Computed values

| Formula | Space group | System | Method | Result | observed |
|---|---|---|---|---|---|
| orthorhombic CaInSnBi | Pmmm | 119Sn Mössbauer effect | r2SCAN+rVV10 | isomeric shift of Sn referred to CaSnO3 or SnO2 2.65 mm/s; tin quadrupole splitting Δ 1.27 mm/s; Vzz at the Sn nucleus 13.2 ×10²¹ V/m²; (Vxx − Vyy)/Vzz at the Sn site 1 | - |
| tetragonal TcAlGe | I4mm | - | HSE06 | calculated energy band gap 0.99 eV | - |
| triclinic Sc(NH3)Br3 | P-1 | - | r2SCAN+rVV10 | average volume per atom 19.1 Å³ per atom | volume = 19.62 Å³/atom (293 K, diffraction) |
| cubic Zr3Au2Al | Fd-3m | - | r2SCAN | shortest Au–Al bond length 2.71 Å; shortest Zr–Au bond length 2.87 Å | - |